Task: estimate the r2SCAN result for La2Y2Ge2N (I4/mmm).
Answer: bulk modulus 80 GPa

Q: What does r2SCAN give for tetragonal Sr2Rh3PdSn4 (No. 115)?
A: The bulk modulus is 95 GPa.

Task: estimate the r2SCAN result for orthorhombic Mg6Ga5Sn (No. 71).
Answer: bulk modulus 53 GPa

Task: estimate the r2SCAN+rVV10 result for monoclinic Y4SiAsTe2 (No. 10).
Answer: bulk modulus 71 GPa

Q: What does r2SCAN give for hexagonal La3Ni2IrZn3 (No. 189)?
A: The bulk modulus is 79 GPa.

Task: estimate the r2SCAN result for Sc4MoAl3 (I4/mmm).
Answer: bulk modulus 92 GPa

Task: estimate the r2SCAN+U result for tetragonal CaMnF4 (No. 140).
Answer: bulk modulus 70 GPa

Q: What does r2SCAN give for orthorhombic AuAl (No. 62)?
A: The bulk modulus is 117 GPa.

Task: estimate the r2SCAN result for tetragonal CsCuC2 (No. 131).
Answer: bulk modulus 30 GPa

Task: estimate the r2SCAN result for tetragonal CaCoAuP (No. 129).
Answer: bulk modulus 86 GPa

Task: estimate the r2SCAN result for phenacite-type LiZnAsO4.
Answer: bulk modulus 79 GPa

Q: What does r2SCAN give for tetragonal dysprosium disulfide (No. 129)?
A: The bulk modulus is 100 GPa.

Q: What does r2SCAN give for tetragonal Sc4Pd3Ag (No. 123)?
A: The bulk modulus is 112 GPa.

Task: estimate the r2SCAN result for tetragonal V2CrNi (No. 123).
Answer: bulk modulus 164 GPa

Task: estimate the r2SCAN result for hexagonal ZrOsGe (No. 189).
Answer: bulk modulus 213 GPa

Q: What does r2SCAN give for tetragonal Pt4AlSi (No. 123)?
A: The bulk modulus is 212 GPa.

Task: estimate the r2SCAN+U result for rhombohedral Co2InSnO6 (No. 146).
Answer: bulk modulus 180 GPa

Q: What does r2SCAN give for trigonal zinc metavanadate (No. 162)?
A: The bulk modulus is 165 GPa.
Experiment gives ZnV2O6 (monoclinic ambient phase, C2/m) a bulk modulus of 129 GPa (300 K, high-pressure synchrotron powder XRD).

Task: estimate the r2SCAN result for monoclinic Sc3MgO (No. 6).
Answer: bulk modulus 63 GPa

Q: What does r2SCAN+U+rVV10 give for triclinic NaCo2(SO3)2(OH)·H2O (No. 2)?
A: The bulk modulus is 52 GPa.

Q: What does r2SCAN+rVV10 give for monoclinic BaSn2Te3 (No. 15)?
A: The bulk modulus is 31 GPa.

Q: What does r2SCAN give for Sc5Ni2Sb (I4/mcm)?
A: The bulk modulus is 80 GPa.

Task: estimate the r2SCAN+rVV10 result for orthorhombic La2YCuTe5 (No. 36).
Answer: bulk modulus 55 GPa

Task: estimate the r2SCAN result for orthorhombic Hf2TaC3 (No. 62).
Answer: bulk modulus 278 GPa

Q: What does r2SCAN+U give for triclinic NiAlW2O8 (No. 1)?
A: The bulk modulus is 205 GPa.

Task: estimate the r2SCAN result for tetragonal PrCu2Ge2 (No. 139).
Answer: bulk modulus 106 GPa

Q: What does r2SCAN give for SmCoGe2 (Cmcm)?
A: The bulk modulus is 114 GPa.

Q: What does r2SCAN give for Sc3ZrAu4 (R-3m)?
A: The bulk modulus is 120 GPa.

Task: estimate the r2SCAN result for orthorhombic Sr3Zn3Ga2 (No. 63).
Answer: bulk modulus 35 GPa

Task: estimate the r2SCAN+U result for CoTiV4O12 (C2).
Answer: bulk modulus 56 GPa

Task: estimate the r2SCAN result for monoclinic Ca3ZnGe3 (No. 12).
Answer: bulk modulus 54 GPa

Q: What does r2SCAN give for orthorhombic Y3RuPt2In2Sn (No. 38)?
A: The bulk modulus is 110 GPa.